Bi2Si3O9 (P63/m, hexagonal), rhenium-for-silicon substitution, substituted fraction x = 1/6; r2SCAN; calculated widest gap near the Fermi level 2.224 eV; calculated gap between filled and empty levels 0.873 eV
NaCl-type InAs, (110) face, 12.0 Å thin film; HSE06; calculated band gap 0.00 eV; vs experiment: bulk InAs (F-43m): band gap 0.36 eV
rhombohedral TiBaO3, sodium-for-barium substitution, substituted fraction x = 1/9; r2SCAN; calculated widest gap near the Fermi level 2.739 eV; calculated gap between filled and empty levels 0.000 eV; vs experiment: undoped TiBaO3 (tetragonal perovskite): band gap 3.2 eV (approximate value)
GaCo2Y2 (C2/c, monoclinic); vdW-DF-cx; density of states within about 0.4 eV of the Fermi level 0.869 states/eV per atom; spin polarisation near the Fermi level -7.18 %; largest spin moment on one atom 0.305 μB
MgZrO3 (R-3), (10-11) surface, 8.8 Å film; r2SCAN+D3(BJ)-ATM; electron affinity 2.38 eV
InTl2YBr6 (R3, rhombohedral), lead-for-indium substitution, substituted fraction x = 1/4; DD-r2SCANH (remark: doubtful); calculated widest gap near the Fermi level 2.585 eV
GaMn2W (Fm-3m, cubic); rVV10; density of states within about 0.4 eV of the Fermi level 0.845 states/eV per atom; spin polarisation near the Fermi level -49.12 %; largest spin moment on one atom 0.569 μB
CuCNSe (R3m, rhombohedral); PBEsol; hole mass (harmonic mean over directions) 0.466 m_e
ZrNiSi (I4/mmm), (001) surface, 12.9 Å film; PBEsol; work function 3.02 eV
Sc2SnTe4 (F222, orthorhombic); PBEsol (remark: doubtful: it relaxed to a cell whose proportions differ from the given one's by over 8%); volume 30.0 Å³/atom
Ca2RhPt3Sn4 (P-4m2), neutral Pt vacancy (4-fold site), 30-atom cell, from the pure elements; r2SCAN; formation energy 1.34 eV
AlNiPt2Co2 (C2/m, monoclinic), (010) face, 7.4 Å thin film; HSE06; net magnetic moment 0.85 μB/atom